- Ge₂Ga₂S₅ (space group P3̄m1): DFT-LDA atomic volume 18 Å³/atom
- NbWS₂Se₂ (space group P3m1): PBE+D3(BJ) atomic volume 19 Å³/atom
- VN (space group P6₃mc): DFT (PBE) atomic volume 11 Å³/atom [experiment: VN (Fm-3m): volume = 8.79 Å³/atom (diffraction)]
- cubic BaTiO₃ (space group Pm3̄m), under biaxial strain of -1.2% in the (001) plane: rigid-ion Morse (force field) atomic volume 13 Å³/atom [experiment: unstrained BaTiO3 (Pm-3m): volume = 13.61 Å³/atom (diffraction)]
- Fe₃CoPtNi (space group P4mm), under biaxial strain of -1% in the (001) plane: DFT (PBEsol) atomic volume 12 Å³/atom
- LuYO₃ (space group P3m1): DFT (PBE) atomic volume 13 Å³/atom
- TaWCo₃Cu (space group R3m): EAM (force field) atomic volume 13 Å³/atom
- CdMn₃Te₄ (space group P3̄m1), at 4.5 gigapascals: MACE-MPA-0 (machine-learned potential) atomic volume 22 Å³/atom
- Au₂P₃ (space group C2/m), ε_[010] = -0.8%, uniaxial: PET-MAD-S 1.6 (machine-learned potential) atomic volume 19 Å³/atom [experiment: unstrained Au2P3 (C2/m): volume = 18.77 Å³/atom (diffraction)]
- Sc₆InN₇ (space group Immm), at 12 gigapascals: DFT-LDA atomic volume 11 Å³/atom
- ordered Mo₀.₅W₀.₅SSe (space group P3m1): r²SCAN+D3(BJ) atomic volume 19 Å³/atom
- ThPd2Si2 (space group I4/mmm), +1.6% biaxial strain in the (001) plane: DFT (PBEsol) atomic volume 18 Å³/atom
- SnSeTe (space group P63mc), at 0.5 GPa: DFT-LDA atomic volume 26 Å³/atom
- HfPt₅ (space group F4̄3m), at 10 gigapascals: PET-OMat-S (machine-learned potential) atomic volume 16 Å³/atom
- PbSnP₂ (space group R3m): PBE+D3(BJ) atomic volume 30 Å³/atom
- In₄GaAlAs₆ (space group P3m1), under biaxial strain of +0.8% in the (0001) plane: DFT-LDA atomic volume 26 Å³/atom
- ZrMo₃Se₅Te₃ (space group P3m1): DFT-LDA atomic volume 22 Å³/atom
- petedunnite (CaZnSi2O6) (space group C2/c): PBE+D3(BJ) atomic volume 11 Å³/atom [experiment: volume = 11.18 Å³/atom (diffraction)]
- Nd4MnCd (space group F-43m): DFT (PBE) atomic volume 29 Å³/atom
- PbZrO₃ (space group Amm2): PET-MAD-S 1.6 (machine-learned potential) atomic volume 15 Å³/atom [experiment: volume = 14.36 Å³/atom (diffraction)]
- corundum-type V₂O₃ (space group R3̄c), ε_[11̄00] = -1%, uniaxial: DFT (PBE) atomic volume 10 Å³/atom [experiment: unstrained V2O3 (R-3c): volume = 9.91 Å³/atom (diffraction)]
- AgAuSn (space group I4/mmm), ε_[110] = +3%, uniaxial: MACE-MPA-0 (machine-learned potential) atomic volume 21 Å³/atom
- AuCu₅Sn₆ (space group P3̄m1): SevenNet-l3i5 (machine-learned potential) atomic volume 20 Å³/atom
- SrHfO₂ (space group R3m): DFT (PBEsol) atomic volume 18 Å³/atom